* SrCo2Sb2 [I4/mmm], (101) surface, 4.0 Å film: r2SCAN+rVV10 calculated band gap 0.00 eV
* trigonal BaSrPt [P3m1, trigonal]: r2SCAN-L calculated band gap 0.00 eV
* trigonal Sc$_2$AlB$_3$N$_6$ [P31m, trigonal]: GW (G0W0@PBEsol) calculated band gap 3.50 eV
* ScAgGa [P63/mmc], (11-20) surface, 4.4 Å film: hybrid DFT (HSE06) calculated band gap 0.00 eV
* hexagonal Sr$_2$Mg$_6$Zn$_3$ [P-62m, hexagonal]: TM calculated band gap 0.00 eV
* tetragonal Ni$_5$GeS$_2$ [I4/mmm, tetragonal]: hybrid DFT (HSE06) calculated band gap 0.00 eV
* orthorhombic Pt$_2$CoPdNi$_{12}$ [Fmm2, orthorhombic]: DFT (r2SCAN) calculated band gap 0.00 eV
* rhombohedral Bi: r2SCAN+D4 calculated band gap 0.00 eV [lab value: smallest direct gap 0.01 eV (semimetal, gap at L point, approximate)]
* monoclinic TaTi$_2$Si$_3$ [P2/m, monoclinic]: hybrid DFT (HSE06) calculated band gap 0.00 eV
* MnFe3Ni2 [C2/m]: PBEsol+DMFT calculated band gap 0.00 eV
* orthorhombic Cu$_2$SiSe$_3$ [Cmc2$_1$, orthorhombic]: MS2 calculated band gap 0.91 eV
* Cu2P, (111) film, about 12 Å thick, with Pd for the outermost Cu: DFT (LDA) calculated band gap 0.00 eV
* orthorhombic CaNi$_2$P$_4$ [Fddd, orthorhombic]: r2SCAN+rVV10 calculated band gap 0.00 eV
* TaWMo4Al2 [R-3m]: hybrid DFT (HSE06) calculated band gap 0.00 eV
* monoclinic La$_4$Bi$_2$AsTe [P2/m, monoclinic]: r2SCAN+D3(BJ) calculated band gap 0.00 eV
* trigonal Mg$_2$SeI$_2$ [P-3m1, trigonal], free-standing 2D crystal, 3-layer slab: SCAN+rVV10 calculated band gap 3.05 eV
* TaSiP, film with its surfaces parallel to the (100) planes, film thickness ~8 Å, plane indexed on the ordered lattice, W replacing the outermost Ta atoms: hybrid DFT (HSE06) calculated band gap 0.00 eV
* tetragonal Sc$_2$ZnAl$_2$ [P4/mbm, tetragonal], (100) surface plane, film 9.8 angstroms in thickness: SG4 calculated band gap 0.00 eV
* tetragonal Cs$_2$TcBr$_4$I$_2$ [I4/mmm, tetragonal], (100) surface plane, film 11.7 angstroms in thickness: hybrid DFT (HSE06) calculated band gap 0.00 eV
* ZnScAlSnN4 [Pm]: hybrid DFT (HSE06) calculated band gap 1.98 eV
* Cd3ZnS4 [R3m], (11-20) surface, 4.0 Å film: hybrid DFT (HSE06) calculated band gap 3.22 eV
* orthorhombic Pd$_6$Au$_3$In$_2$Sb [Immm, orthorhombic], (001) surface plane, film 19.3 angstroms in thickness: EV93 calculated band gap 0.00 eV
* monoclinic BaSr$_4$Ca$_8$ [C2/m, monoclinic]: OFR2 calculated band gap 0.00 eV
* monoclinic Sc$_6$ZnSe$_5$ [C2/m, monoclinic], (010) surface plane, film 11.4 angstroms in thickness: DFT-PBEsol calculated band gap 0.00 eV
* Cu2HfSSe2 [C2/m], (001) surface, 6.6 Å film: HISS calculated band gap 1.73 eV
* tetragonal Mg$_6$AgAl [I4/mmm, tetragonal]: SG4 calculated band gap 0.00 eV
* tetragonal Hf$_2$MnIr [P4/mmm, tetragonal]: hybrid DFT (HSE06) calculated band gap 0.00 eV
* WC-type NbN: DFT (LDA) calculated band gap 0.00 eV [lab value: NbN (Fm-3m): band gap 0 eV (a metal, no gap)]
* tetragonal Ti$_4$Co$_5$Ag [P4/mmm, tetragonal]: hybrid DFT (HSE06) calculated band gap 0.00 eV
* orthorhombic CaTiO3 [Pnma], (001) surface, 8.0 Å film: HSEsol calculated band gap 3.71 eV [lab value: bulk CaTiO3 (Pnma): band gap 3.6 eV (approximate)]
* tetragonal Ba$_3$Ti$_2$O$_7$ [I4/mmm, tetragonal]: hybrid DFT (HSE06) calculated band gap 3.41 eV
* orthorhombic ScHfIr$_2$ [Immm, orthorhombic]: hybrid DFT (HSE06) calculated band gap 0.00 eV